SrCa2TeSe2 (space group Cm) was studied in PET-OMat-S (machine-learned potential), where its volume per atom equals 30.2 Å³ per atom.
Within DFT-LDA, Na2AlGaS3Te (space group P1) is found to have a formation energy of -1.06 eV atom⁻¹.
In experiments on MnIr (P4/mmm), the volume is 13.53 Å³/atom (diffraction). Within PET-OMat-S (machine-learned potential), MnIr (space group Pmma) is found to have a volume per atom of 12.7 Å³ per atom.
In2Al5As4P3 (space group R3m) (+0.5% (0001) biaxial strain) was studied in DFT (r2SCAN), where its volume per atom equals 23.5 Å³ per atom.